DFT results

AlBN2 (P3m1) by DFT (PBE) -> V/N 8.3 Å³ per atom
A15 V3Si (Pm-3n), at 12 GPa by DFT (PBEsol) -> V/N 11.9 Å³ per atom [experiment: V3Si (Pm-3n) at ambient pressure: volume = 13.15 Å³/atom (diffraction)]
AlB2-type tantalum diboride, ε_biax = -2% in the (11-20) plane by DFT (PBEsol) -> V/N 8.8 Å³ per atom [experiment: unstrained TaB2 (P6/mmm): volume = 8.90 Å³/atom (diffraction)]
zinc-blende ZnS, uniaxial strain ∥ [001]: +3% by DFT (PBEsol) -> V/N 19.4 Å³ per atom [experiment: unstrained ZnS (F-43m): volume = 19.78 Å³/atom (diffraction)]